At the r²SCAN+rVV10 level, rhombohedral CrP2Se6 (space group R3) (-3% biaxial strain in the (0001) plane) shows a volume of 23.2 A^3/atom.

At the PBEsol level, monoclinic Sr2Bi2O7 (space group C2/m) shows an electron band mass of 0.44 m_e.

According to LDA, In2Se (space group P-3m1) (remark: doubtful) has a mean Fermi velocity ⟨vF⟩ of 7.509 10⁵ m/s.

According to LDA, monoclinic HfZrN2 (space group C2/m) has a volume of 11.4 A^3/atom.

According to PET-MAD-S 1.6 (machine-learned potential), tetragonal Sr2MgPBi (space group P4/mmm) has an incompressibility of 37 GPa.

According to PBEsol, tetragonal Mn5Ga2Si (space group I4/mmm) (remark: doubtful) has a net magnetization of 0.00 μB/atom.

According to DD-r²SCANH, tetragonal XeF4 (space group I4/m) (+3% shear strain between [001] and [110]) has a calculated lowest direct bandgap of 8.015 eV.

According to LDA, post-perovskite MgGeO3 (space group Cmcm) (+1% biaxial strain in the (001) plane) (remark: doubtful) has a hole effective mass mh* harmonically averaged over directions of 1.667 m_e.

According to PBEsol, rhombohedral CaPd4O8 (space group R-3m) (+3% biaxial strain in the (0001) plane) has a volume of 14.2 A^3/atom.

At the rVV10 level, orthorhombic C4H6N2Se2Ge (space group Pmmn) (remark: doubtful: it relaxed to a cell whose proportions differ from the given one's by over 8%) shows a hole effective mass mh* harmonically averaged over directions of 1.340 m_e, an isotropic shear modulus μ (Hill approximation) of 5.33 GPa, a Hill-averaged Young's modulus of 13.76 GPa and a ν (Hill average) of 0.291.

According to BEEF-vdW, rhombohedral BN (remark: doubtful: it relaxed to a cell whose proportions differ from the given one's by over 8%) has an electron band mass of 0.60 m_e.

According to HSE06, rhombohedral Cu2Cr3TaS8 (space group R-3m) (remark: not the ground state) has a net magnetization of 0.64 μB/atom.

According to BLYP, ZnO (space group P3m1) (+3.6% biaxial strain in the (0001) plane) has an electron band mass of 0.14 m_e. Measurements on unstrained ZnO (phase not stated) find an electron mass of 0.27 m_e (4 K).

According to rVV10, triclinic C14H6Br2O2 (space group P-1) (at 8 GPa) has a lattice parameter a of 6.331 Å, a b-axis length of 7.654 Å, a unit cell dimension c of 10.63 Å, a mass density of 2.763 g/cm3, an average distance from each atom to its closest neighbor of 1.253 Å and a distance from carbon to the closest atom in its first coordination shell of 1.080 Å.

According to rev-vdW-DF2, orthorhombic LiCoCl3 (space group Cmc2_1) (spins ferromagnetic) has a formation energy from the elements of -1.18 eV atom⁻¹.

According to r2SCAN, tetragonal Ag5FCl4 (space group I4/mmm) has a formation energy from the elements of -0.69 eV atom⁻¹.

At the HSE06 level, LiSb3O4F2 (space group Amm2) shows a calculated bandgap of 3.69 eV.

At the PBEsol level, rhombohedral AgSbTe2 shows a volume of 27.0 A^3/atom. Measurements on AgSbTe2 (P4/mmm) find a volume of 27.91 Å³/atom (293 K, diffraction).

According to WC, tetragonal La2MoO6 (space group I-42m) (remark: doubtful) has a hole effective mass mh* harmonically averaged over directions of 2.177 m_e.

According to r2SCAN, trigonal SrTlO6I (space group P312) (-3% uniaxial strain along [1-100]) has a volume of 15.2 A^3/atom.

At the r2SCAN level, MgTiVO4 (space group Cm) (remark: not the ground state) shows a net magnetization of 0.34 μB/atom.

According to PBEsol, monoclinic Sc4PTeSeS (space group P2/m) has a near-Fermi-level density of states (DOS, window half-width ≈ 0.2 eV) of 0.448 states/eV per atom.

According to PET-MAD-S 1.6 (machine-learned potential), rhombohedral CsRb2Ag3As2 (space group R-3m) (-1.5% biaxial strain in the (0001) plane) has a total energy per atom referenced to zero strain of 1.585 meV per atom and an avg. in-plane stress (+ = tension) of -0.561 GPa.

According to r²SCAN-L, rhombohedral HgZn5S4Te2 (space group R3) has a volume of 23.5 A^3/atom.